{"formula": "Na6Ge2S7", "sg": "C2/c", "xc": "TASK", "computed energy gap [eV]": 3.99}
{"formula": "radium zirconium oxide RaZrO3", "sg": "Pm-3m", "xc": "DD-r2SCANH with spin-orbit coupling", "computed energy gap [eV]": 5.53}
{"formula": "Y3GaO6", "sg": "Cmc21", "experiment": "band gap 5.49 eV (powder, UV-visible absorption)", "xc": "an optimally tuned hybrid with spin-orbit coupling", "computed energy gap [eV]": 6.31}
{"formula": "K6CdTe4", "sg": "P63mc", "experiment": "band gap 2.51 eV (powder, optical)", "xc": "DD-r2SCANH with spin-orbit coupling", "computed energy gap [eV]": 3.04}